* tetragonal La₂RuInO₆ (space group I4/m, #87): PBE magnetization M 0.10 Bohr magnetons per atom
* orthorhombic Mn₂Ir₅CuSi₂ (space group Pbam, #55): PBE magnetization M 0.00 Bohr magnetons per atom
* trigonal MoTiS₃Te (space group P3m1, #156): r²SCAN+rVV10 magnetization M 0.12 Bohr magnetons per atom
* cubic HfCoSi (space group F-43m, #216): MS2 magnetization M 0.33 Bohr magnetons per atom
* KMnH3 (space group Pm-3m), on the lattice of RbMnH3: r2SCAN magnetization M 0.00 Bohr magnetons per atom
* Co (space group Fm-3m), +0.5% biaxial strain in the (110) plane: PBEsol magnetization M 1.67 Bohr magnetons per atom [measured: unstrained Co (fcc, Fm-3m): saturation moment per atom 1.7 μB (bulk phase value)]
* CdCoTe2 (space group R3m): r2SCAN (remark: not the ground state) magnetization M 0.62 Bohr magnetons per atom
* orthorhombic Cr₂PBr₂I (space group Pmm2, #25), (010)-layered antiferromagnetic order: rev-vdW-DF2 magnetization M 0.06 Bohr magnetons per atom
* monoclinic CsCrSn₃O₈ (space group Cm, #8): PBE+U magnetization M 0.23 Bohr magnetons per atom
* D019 Fe₃Sn (space group P6₃/mmc, #194), (0001)-layered antiferromagnetic order: revPBE magnetization M 0.00 Bohr magnetons per atom [measured: Fe3Sn (P63/mmc): saturation moment per atom 1.7 μB (single crystal, 2 K, SQUID magnetometry)]
* spinel CoRh₂O₄, -2.25% isotropic strain within the (001) plane: PBE magnetization M 0.43 Bohr magnetons per atom
* Pt3Fe (space group R-3m): optB86b-vdW magnetization M 0.87 Bohr magnetons per atom [measured: Fe0.25Pt0.75 (alloy, Fm-3m): saturation moment per atom 0.94 μB (4.2 K, magnetization)]